{"compound": "PbAg₇P₃S₁₂", "space_group": "No. 14", "measured": "PbAg7P3S12 (monoclinic): band gap 2.09 eV", "method": "revPBE", "remark": "it relaxed far from the starting structure", "calculated band gap [eV]": 1.73}
{"compound": "K2Ce(PO4)2", "space_group": "I41/amd", "measured": "K2Ce(PO4)2 (P21/c): band gap 2.46 eV (optical absorption)", "method": "r2SCAN0", "calculated band gap [eV]": 4.40}